Simulation summary

## tetragonal lead(II) titanate
HSE06 results
theoretical smallest valence-to-conduction band gap at the same k-point: 3.554 eV

## SnSi<sub>7</sub>C<sub>8</sub> [P3m1, No. 156]
AM05 results
remark: doubtful: it includes the strain energy of another functional's geometry
E<sub>f</sub>: -0.05 eV atom⁻¹

## ThC<sub>12</sub> [Fm-3m, No. 225]
r²SCAN results
volume per atom: 7.5 Å³ per atom

## Ge<sub>3</sub>SiO<sub>8</sub> [P2/m, No. 10]
PBEsol results
unit-cell edge length a: 4.374 Å
unit-cell parameter b: 2.844 Å
cell parameter along the c axis: 8.771 Å
density: 5.691 g/cm3
mean nearest-neighbour (NN) spacing: 1.846 Å
conventional unit-cell parameter β: 90.32 °

## Sn<sub>2</sub>CaSrO<sub>6</sub> [P4/mmm, No. 123]
SevenNet-0 (machine-learned potential) results
frequency of the lowest Γ-point optical mode (negative values denote imaginary frequencies): -121.7 cm⁻¹

## Ruddlesden-Popper MoSr<sub>2</sub>O<sub>4</sub>
r²SCAN results
remark: doubtful: it includes the strain energy of another functional's geometry
E<sub>f</sub>: -2.76 eV atom⁻¹

## PdPt<sub>3</sub>GeSi<sub>3</sub> [Pm, No. 6], (010) biaxial strain, ε = +1%
AM05 results
volume per atom: 15.1 Å³ per atom

## Mg3In2O5F2 [I4/mmm]
HSE03 results
theoretical smallest valence-to-conduction band gap at the same k-point: 2.290 eV

## GeSi<sub>3</sub>O<sub>8</sub> [P2/m, No. 10]
GW (G₀W₀@PBE) results
theoretical smallest valence-to-conduction band gap at the same k-point: 6.552 eV

## ScTi3N4 [Pm-3m], -1% biaxial strain in the (001) plane
GFN1-xTB (tight binding) results
strain-induced change in total energy: 1.542 meV per atom
mean in-plane stress (negative in compression): -3.313 GPa

## InGaN<sub>2</sub> [P4/mmm, No. 123]
PBEsol results
DOS at E<sub>F</sub>: 0.132 states/eV per atom
Voigt–Reuss–Hill shear modulus: 114.5 GPa
modulus of elasticity (Hill average): 286.9 GPa
elastic modulus C<sub>11</sub>: 367.0 GPa
elastic modulus C<sub>12</sub>: 69.90 GPa
elastic modulus C<sub>13</sub>: 140.1 GPa

## BaSrTiPbO6 [Pmm2], +2.4% biaxial strain in the (001) plane, other dimensions held
r²SCAN results
electron band mass: 0.50 m_e

## HfSSe [P3m1, No. 156], +1.5% strain applied along the [1-100] axis
PET-OMAD-S+D3(BJ) (machine-learned potential) results
frequency of the lowest Γ-point optical mode (negative values denote imaginary frequencies): 113.1 cm⁻¹

## Cd3Zn2S3Se2 [Cm], +2.25% uniaxial strain along [001]
PBEsol results
hole effective mass m<sub>h</sub>* harmonically averaged over directions: 0.246 m_e
strain-induced change in total energy: 2.861 meV per atom
uniaxial tensile stress (negative in compression): 1.868 GPa

## SnZnCdO<sub>4</sub> [Pmc2<sub>1</sub>, No. 26], at 4 gigapascals
PW91 results
volume per atom: 12.0 Å³ per atom

## rock-salt aluminium nitride, (110) biaxial strain, ε = -3%
CHGNet 0.3.0 (machine-learned potential) results
remark: without LO-TO splitting
highest phonon wavenumber at q = 0 (without LO–TO splitting): 461 cm⁻¹
experiment: AlN (F-43m): highest zone-centre phonon 646 cm⁻¹ (film, infrared spectroscopic ellipsometry)

## Mn<sub>2</sub>CuAuSb<sub>2</sub> [Cm, No. 8], uniaxial ε_[001] = +1%, ε<sub>⊥</sub> = 0
MACE-MPA-0 (machine-learned potential) results
strain-induced change in total energy: 0.595 meV per atom
uniaxial tensile stress (negative in compression): 0.910 GPa

## copper thiogallate (CuGaS<sub>2</sub>) [Ama2, No. 40]
WC results
E − E(I-42d ordering): 45.99 meV per atom

## ScGa3Al2N6 [Cm]
PET-OMat-S (machine-learned potential) results
E<sub>f</sub>: -0.99 eV atom⁻¹

## NbW2Mo [Pm], +1.5% uniaxial strain along [100], other dimensions held
PBE results
theoretical electronic band gap: 0.00 eV

## hexagonal GaInO<sub>3</sub>
SevenNet-l3i5 (machine-learned potential) results
E<sub>f</sub>: -1.72 eV atom⁻¹

## Ti<sub>2</sub>HfSr<sub>3</sub>O<sub>9</sub> [P4/mmm, No. 123], ε<sub>biax</sub> = +2% in the (001) plane, all other strains zero
PBE results
strain-induced change in total energy: 11.90 meV per atom
mean in-plane stress (negative in compression): 7.187 GPa

## lanthanum lutetium oxide (LaLuO<sub>3</sub>) [C2/m, No. 12]
PBE results
remark: doubtful
electron band mass: 1.63 m_e

## Ti<sub>8</sub>Si<sub>5</sub>Ge<sub>3</sub> [Pm, No. 6]
PBEsol results
average DOS within approximately ±0.4 eV of the Fermi level: 0.721 states/eV per atom